Calculated properties

Fe₅Co₂PtNi₂ [P4/mmm], external pressure of 6 GPa / LDA (VWN) / density of states N(E) averaged over approximately E_F ± 0.2 eV: 1.168 states/eV per atom / electron spin polarization in an energy window around E_F: -71.91 % / highest spin moment of any atom: 2.768 Bohr magnetons
ordered MnSb₀.₇₅As₀.₂₅ [P6̄m2] / LDA / density of states at the Fermi level: 0.539 states/eV per atom / electron spin polarization in an energy window around E_F: -9.81 % / highest spin moment of any atom: 3.623 Bohr magnetons
Ge₇C [Amm2] / SevenNet-l3i5 (machine-learned potential) / cell volume per atom: 21 Å^3/atom
MgTiO3 [C2/m] / rSCAN / computed electronic band gap: 3.1 eV [experiment: MgTiO3 (geikielite, R-3): band gap 3.7 eV]
O3-NaRhO2 [R-3m] / GW (G0W0 from PBEsol) / computed minimum vertical band gap: 2.627 eV [experiment: band gap 1.8 eV (298 K, UV-vis diffuse reflectance)]
SiGe7 [P3m1], -4.5% uniaxial strain along [0001] / PBEsol / uniaxial stress (tension positive): -6.721 GPa
Lu₆ZnPbC₂ [P4/mmm] / PET-MAD-S 1.6 (machine-learned potential) / lowest zone-center optical phonon frequency (negative if imaginary): 60.79 cm⁻¹
BiOI, sheet, uniaxial strain of +2% parallel to the shortest primitive vector / PET-OMat-S+D3(BJ) (machine-learned potential) / ΔE vs. the undeformed cell: 2.326 meV atom⁻¹ / uniaxial stress as force per unit width (positive for tension): 1.393 N/m
ordered KAgSe₀.₅Te₀.₅ [P4mm], +1% (001) biaxial strain / PBEsol / strain component in the direction normal to (001): -0.962 %
ordered ReS₀.₅Se₁.₅ [P3̄m1] / HSE06 / computed electronic band gap: 0.0 eV
MoReTe₄, sheet / r²SCAN / density of states N(E) averaged over approximately E_F ± 0.2 eV: 0.326 states/eV per atom
ordered Na₀.₅Li₀.₅NbO₃ [R3] / PBE / volumetric mass density: 4.191 g/cm3 / ⟨d_NN⟩: 1.971 Å / lattice parameter a: 5.323 Å / c-axis lattice parameter: 15.10 Å / ⟨d_NN⟩ (Na site, 6-fold coordination): 2.392 Å
SnS, sheet, uniaxial strain of +3.2% parallel to the shortest primitive vector / PBEsol / lattice parameter a: 4.169 Å / b-axis length: 4.011 Å / ⟨d_NN⟩: 2.550 Å / thickness excluding van der Waals radii: 2.790 Å / distance from sulfur to the closest atom in its first coordination shell: 2.550 Å / longest center-to-vertex distance in the S coordination polyhedron: 2.831 Å
Cu₄SiCS₆ [C2] / PET-OMat-S+D3(BJ) (machine-learned potential) / cell volume per atom: 17 Å^3/atom
ordered Sn₀.₂₅Si₀.₇₅O₂ [Fmm2], external pressure of 3 GPa / SevenNet-l3i5 (machine-learned potential) / cell volume per atom: 20 Å^3/atom
LiNiSnO₄ [Imma] / PBE+U / lattice parameter a: 5.817 Å / b-axis length: 6.214 Å / c-axis lattice parameter: 8.854 Å